Computed values

According to PBE0, Al2PAs (space group R3m, No. 160) has a calculated electronic band gap of 2.74 eV.

According to PBEsol, zinc-blende ZnSe (-1.5% (110) biaxial strain) has a calculated electronic band gap of 1.23 eV. Experiment gives unstrained ZnSe (F-43m) a band gap of 2.67 eV (300 K, direct).

At the PBE level, Al4PAs3 (space group Pmm2) (+1% biaxial strain in the (001) plane) shows a calculated electronic band gap of 1.41 eV.

According to PBE, an atomically thin sheet of W2Se3S (+2.4% in-plane biaxial strain) has a calculated electronic band gap of 1.27 eV.

At the PBE level, In2TeS (space group Ama2, No. 40) (under 6 GPa) shows a calculated electronic band gap of 0.00 eV.

At the HSE06@PBE level, cubic BaZrO3 (space group Pm-3m) (+0.75% uniaxial strain along [001]) shows a calculated electronic band gap of 4.97 eV. Experiment gives unstrained BaZrO3 (cubic perovskite, Pm-3m) a band gap of 5.3 eV.

At the HSE06@PBE level, Cs3NbO8 (space group I-42m) (on the lattice of Rb3NbO8) shows a calculated electronic band gap of 5.20 eV.

At the RPBE level, TaNbC (space group P3m1, No. 156) (under biaxial strain of +4.5% in the (10-10) plane, other dimensions fixed) shows a calculated electronic band gap of 0.00 eV.

At the r2SCAN level, Ag3Cu2NiSn2 (space group Amm2, No. 38) shows a calculated electronic band gap of 0.00 eV.

According to HSE06@PBE, tetragonal ruthenium sesquisilicide (space group P-4c2, No. 116) (under biaxial strain of +1.5% in the (001) plane, other dimensions fixed) has a calculated electronic band gap of 0.73 eV. Measurements on unstrained Ru2Si3 (high-temperature, P-4c2) find a band gap of 0.44 eV (thermal gap).

At the LAK level, SiO2 (space group P6422) shows a calculated electronic band gap of 6.01 eV. Measurements on SiO2 (hexagonal, P3121) find a band gap of 8.9 eV (direct).

At the HSE06@PBE level, Mg3ZnS2Se2 (space group I4/mmm, No. 139) (+2.25% [100] uniaxial strain, lateral dimensions fixed) shows a calculated electronic band gap of 1.03 eV.

According to r2SCAN, In2GaAlN4 (space group Cm, No. 8) has a calculated electronic band gap of 1.12 eV.

According to vdW-DF-cx, YLuO3 (space group R32, No. 155) has a calculated electronic band gap of 4.24 eV.

According to PBE, HfTi3Si4 (space group Pmm2) has a calculated electronic band gap of 0.00 eV.

At the rev-vdW-DF2 level, rhombohedral lanthanum gallate (-0.75% (0001) biaxial strain) shows a calculated electronic band gap of 3.75 eV. Experimentally, unstrained LaGaO3 (orthorhombic perovskite, Pnma) has a band gap of 4.4 eV.

According to PBEsol, CsNaPb2Br6 (space group P4/mmm, No. 123) (under 1 GPa) has a calculated electronic band gap of 1.34 eV.

According to HSE06, ruthenium diselenide (RuSe2) (space group Pa-3, No. 205) has a calculated electronic band gap of 1.16 eV. Measurements on it find an optical gap of 1.0 eV (pyrite, polycrystal).

According to SCAN, TiCoPtAl (space group P4mm, No. 99) has a calculated electronic band gap of 0.00 eV.

According to PBEsol, KGdSn2O6 (space group P4/mmm, No. 123) has a calculated electronic band gap of 1.41 eV.

At the LDA level, thortveitite (scandium disilicate) (space group C2/m, No. 12) (+3% (001) biaxial strain) shows a calculated electronic band gap of 3.96 eV.

At the HSE03 level, a sheet of Mg2SnBr6 (-1.6% biaxial strain in its plane) shows a calculated electronic band gap of 3.36 eV.

At the GW (G₀W₀@PBEsol) level, Al3GaP2As2 (space group Fmm2, No. 42) shows a calculated electronic band gap of 1.88 eV.

At the PBE level, La4Y2O9 (space group C2/m) (+1.6% biaxial strain in the (001) plane, other dimensions held) shows a calculated electronic band gap of 3.85 eV.

At the HSE06@PBE level, an atomically thin sheet of BiSbSeTe2 shows a calculated electronic band gap of 1.39 eV.

According to LDA (VWN), coccinite (mercuric iodide) has a calculated electronic band gap of 0.87 eV. In the lab, it shows a band gap of 2.1 eV (tetragonal (red), single crystal).

At the PBEsol level, W3MoO12 (space group I4mm) (+1% biaxial strain in the (001) plane, other dimensions held) shows a calculated electronic band gap of 0.32 eV.

According to SCAN, rock-salt sodium hydride (-0.5% (001) biaxial strain) has a calculated electronic band gap of 4.38 eV.

At the GW (G₀W₀@PBE) level, 2H-MoTe2 (space group P63/mmc) (+3.6% uniaxial strain along [1-100]) shows a calculated electronic band gap of 0.87 eV. In experiments on unstrained MoTe2 (2H, P63/mmc), the band gap is 0.88 eV (300 K, infrared measurement at ambient conditions).

At the LDA level, an atomically thin sheet of GeSb2Se4 (uniaxially strained in-plane by -2%, normal to a shortest lattice vector) (remark: doubtful: the gap is so narrow that the bands may be crossed or inverted) shows a calculated electronic band gap of 0.13 eV.

According to PBEsol, zinc oxide (ZnO) (space group Fm-3m, No. 225) (keeping the NiO lattice) has a calculated electronic band gap of 1.48 eV. In the lab, unstrained ZnO (phase not stated) shows a band gap of 3.4 eV (bulk, experimental value).

According to PBE, an atomically thin sheet of InGaSe2 (keeping the InGaS2 lattice) has a calculated electronic band gap of 1.78 eV.